Calculated properties

formula; space group; system; theory; mean atomic volume [Å³ per atom]; observed
Li2VTe2 (lithium vanadium telluride); P-4m2, tetragonal; -; PET-OMat-S (machine-learned potential); 26.7; -
LiInSe2; Pna21; -3% biaxial strain in the (010) plane; r2SCAN+rVV10; 25.3; -
BaMoP2O8; C2/m; +2% uniaxial strain along [001]; PBEsol; 14.4; unstrained BaMoP2O8 (C2/m): volume 14.06 Å³/atom (diffraction)
Sc2Sb2Se3Te3; R3m; -; PBE+D3(BJ); 26.9; -
RuCo2Si6 (ruthenium cobalt silicide); P-3m1, trigonal; -; SevenNet-l3i5 (machine-learned potential); 13.5; -
In2Ga2P3Sb; Amm2; -2.4% uniaxial strain along [100]; LDA; 24.2; -
wurtzite GaSb; P6_3mc, hexagonal; uniaxial [11-20] strain of -1.5%; PW91; 30.0; -
Ir2Pd intermetallic; I4/mmm, tetragonal; -; PET-OMat-S (machine-learned potential); 14.8; -
Cu2Ag5In3 intermetallic; Pm, monoclinic; biaxially strained by +1.5% in the (001) plane; MACE-MPA-0 (machine-learned potential); 19.5; -
Ga2AlSbAs2; P3m1, trigonal; -; PBEsol; 25.0; -
RuAl2 intermetallic; I4/mmm, tetragonal; -; PET-OMat-S (machine-learned potential); 14.0; -
TiWCN; R3m, rhombohedral; under 3 GPa pressure; WC; 9.9; -
ordered Ga0.5In0.5N; P3m1, trigonal; under 0.5 GPa pressure; vdW-DF2; 15.2; -
tetragonal perovskite SrRuO3; I4/mcm, tetragonal; biaxially strained by -3% in the (001) plane; MACE-MPA-0 (machine-learned potential); 12.3; unstrained SrRuO3 (Pnma): volume 12.08 Å³/atom (diffraction)
Ga2TeS; P4/mmm; at 1 GPa; WC; 21.4; -
ZrHfN2; P4/mmm; -; MACE-MPA-0 (machine-learned potential); 11.9; -
TaW6 intermetallic; I4/mmm, tetragonal; -; EAM (force field); 16.1; -
3C-SiC; F-43m; -; LDA; 10.2; volume 10.35 Å³/atom (diffraction)
ordered W0.875Mo0.125; P-4m2, tetragonal; uniaxial [001] strain of -1.6%; PET-OMAD-S (machine-learned potential); 15.8; -
BaSn5 intermetallic; P6/mmm, hexagonal; -; PBE; 30.8; -
AlB3N4; Imm2, orthorhombic; under 6 GPa pressure; rev-vdW-DF2; 8.9; -
Ru5NiGe3Si3; Imm2, orthorhombic; uniaxial [010] strain of +0.8%; r2SCAN; 12.9; -
Ge2Bi2STe4; Cm, monoclinic; -; PBE; 32.4; -
YSc2N3 (yttrium scandium nitride); Immm, orthorhombic; -; PET-OMat-S (machine-learned potential); 12.6; -